According to optB86b-vdW, WI2F6 in #42 has a calculated density of 4.71 g cm⁻³, a decomposition energy ΔE_d (compound minus competing phases) of 26 meV/atom and an electronic density of states at the Fermi level N(E_F) of 0.16 per eV per atom. According to DFT (r2SCAN), ThAl2 in P6/mmm has a calculated density of 6.75 g cm⁻³, an atomization energy per atom of 4.88 eV atom⁻¹ and an electronic density of states at the Fermi level N(E_F) of 0.15 per eV per atom. As measured, it has a density of 6.822 g/cm³ (X-ray density). At the r2SCAN+rVV10 level, Li2ZnCl4 in #31 shows an atomic volume of 22.3 Å³/atom. Experiment gives Li2ZnCl4 (Fd-3m) a volume of 19.77 Å³/atom (diffraction). At the r2SCAN+rVV10 level, YSn4O(PO4)3 in #173 shows a total magnetic moment per atom of 0.00 μB/atom. According to r2SCAN+rVV10, from the optical spectrum, CaZnI in #164 has a Drude plasma frequency of 3.57 eV. At the DFT (r2SCAN) level, BeCN2 in #160 shows a ΔE_f of -0.45 eV atom⁻¹. According to r2SCAN+D4, WSeBr4 in #79 has a calculated density of 4.97 g cm⁻³ and a decomposition energy ΔE_d (compound minus competing phases) of 18 meV/atom. At the DFT-PBEsol level, D022 HfAl3 in I4/mmm shows a logarithmically averaged phonon energy ħω_log of 23.2 meV and an electron–phonon coupling constant times mean square phonon energy of 159 meV². At the r2SCAN+D4 level, YOF in #164 shows a frequency of the softest optical mode at the Brillouin-zone center of 51 1/cm, a wavenumber of the highest vibrational mode at the Brillouin zone center with TO–LO splitting of 617 1/cm and a smallest principal static dielectric constant of 8.09. At the isotropic Eliashberg theory in PBEsol level, HfGeSe in P4/nmm shows a superconducting critical temperature T_c from the isotropic Eliashberg equations of 0.0 K. According to DFT (r2SCAN), Na2Sr2Ti4VSi2O16(PO4) in #7 (remark: without LO-TO splitting) has an ω_max(Γ) of 1088 1/cm. According to DFT (r2SCAN), RbAg2Sc3Te6 in #12 has an optical dielectric constant of 9.46. At the DFT (r2SCAN) level, Zr4V3O9(PO4)3(P2O7) in #2 shows an atomic volume of 15.2 Å³/atom. At the DFT (r2SCAN) level, LiSb2 in #123 shows a calculated density of 5.74 g cm⁻³, a decomposition energy ΔE_d (compound minus competing phases) of 114 meV/atom, an atomization energy per atom of 2.44 eV atom⁻¹ and an electronic density of states at the Fermi level N(E_F) of 0.38 per eV per atom. According to RPBE against the same mixture, Co2CrO6 in #12 (compare: mixture) has an energy above the competing-phase mixture (RPBE) of -19 meV/atom. At the the learned potential PET-MAD, at its own relaxed structure and not DFT's level, LaBiTe4 in #129 shows a MLIP-relaxed volume of 32.78 Å³/atom, a MLFF-predicted E_form after MLFF relaxation of -0.878 eV atom⁻¹ and a MLIP energy above competing phases (MLIP-relaxed structures) of 77 meV/atom. At the DFT (r2SCAN) level, Ni3ZnInS2 in #166 shows a calculated density of 6.56 g cm⁻³, a decomposition energy ΔE_d (compound minus competing phases) of 112 meV/atom, an atomization energy per atom of 3.80 eV atom⁻¹ and an electronic density of states at the Fermi level N(E_F) of 0.38 per eV per atom. At the hybrid DFT (HSE06) level, ScMgCuAsP in #156 shows a calculated band gap of 0.73 eV. At the r2SCAN+rVV10, averaged at 300 K level, NaGeH(OH) in R-3m shows an average hole effective mass of 0.41 m0. According to vdW-DF-cx, Bi2ClF5 in #8 has a calculated density of 7.21 g cm⁻³. At the r2SCAN+rVV10 level, HfTaTe in #129 shows a plasma frequency maximized over polarization directions of 3.64 eV and an average in-plane plasma frequency of 3.64 eV. According to DFT (r2SCAN), Na2SrGeO4 in #121 has a shear modulus G of 22.9 GPa and a Young modulus of 62.2 GPa. According to r2SCAN+rVV10, Ba3Bi4I2 in #139 has a ΔE_f of -1.24 eV atom⁻¹. At the DFT (r2SCAN) level, Au3TaTe4 in #215 shows a calculated density of 8.56 g cm⁻³, a decomposition energy ΔE_d (compound minus competing phases) of -37 meV/atom and an atomization energy per atom of 3.66 eV atom⁻¹.